Simulation summary

| Formula | Symmetry | System | Functional | Volume [Å³ per atom] | expt. |
|---|---|---|---|---|---|
| ZnCuAg4 | C2/m | - | HSE06 | 16.3 | - |
| SrLa2SnO6 | R-3 | uniaxial strain ∥ [11-20]: -1.5% | PET-OMat-S (machine-learned potential) | 16.1 | - |
| SrGaN | P4/nmm | - | PBEsol | 18.2 | - |
| Rb2ZnF6 | Fm-3m | - | AM05 | 17.5 | - |
| Fr4Na4Te3Se | I4mm | uniaxial strain ∥ [110]: +1% | PET-MAD-S 1.6 (machine-learned potential) | 39.9 | - |
| Sr4Ti3O10 | I4/mmm | -0.8% biaxial strain in the (110) plane | PBEsol | 12.3 | - |
| Cu2SbTe | P-6m2 | - | HSE06 | 20.1 | - |
| cubic antiperovskite Mg3NP | - | - | rSCAN | 14.3 | - |
| RuNi | R-3m | - | PBEsol | 12.0 | - |
| SO2 | Aea2 | - | vdW-DF3-opt2 | 17.0 | volume = 18.45 Å³/atom (143 K, diffraction) |
| Ag2In2Se3Te | C2 | - | PBEsol | 28.6 | - |
| KNa2ZnH5 | Immm | -0.5% biaxial strain parallel to (001) | WC | 12.8 | - |
| Hf5Al | Cmmm | - | HSE06 | 21.4 | - |
| Ga3Al3P4As2 | P3m1 | - | WC | 21.1 | - |
| MgC2 | P42/mnm | - | optB88-vdW | 13.0 | - |
| Tl2GaAl2N5 | I-4m2 | - | PET-OMAD-S+D3(BJ) (machine-learned potential) | 12.8 | - |
| Zn2SnSiP4 | I-4 | - | r2SCAN | 20.7 | - |
| SrMgGa3 | I-4m2 | - | LDA | 20.9 | - |
| TiPd | P21/m | - | r2SCAN | 15.5 | TiPd (Pm-3m): volume = 16.08 Å³/atom (diffraction) |
| RbCdAs | P4/nmm | - | r2SCAN | 29.6 | - |
| Nb4N3 | Cmmm | - | PBEsol | 11.7 | - |
| InGa3P3As | Amm2 | - | GFN1-xTB (tight binding) | 23.4 | - |
| CuCd2AlSe4 | I-42m | - | r2SCAN | 25.0 | - |
| Hf4Al | I4/m | - | SevenNet-0 (machine-learned potential) | 21.0 | - |
| Ag2TaPO6 | P-1 | - | PBEsol | 13.6 | - |
| Hg2SbPO4I2 | Pm | - | rVV10 | 22.2 | - |
| BaMgIn3 | I-4m2 | +1% biaxial strain parallel to (001) | r2SCAN | 29.9 | - |
| BaZnAsF | P4/nmm | - | r2SCAN | 21.4 | - |
| Sc4Au4CuAg3 | I4mm | - | HISS | 18.1 | - |
| YScInAl | P4mm | - | r2SCAN+D3(BJ)-ATM | 22.5 | - |
| Zn2Sn2AsSb3 | C2 | - | HISS | 29.5 | - |
| RbKPdBrCl3 | Pm | - | PBEsol | 31.1 | - |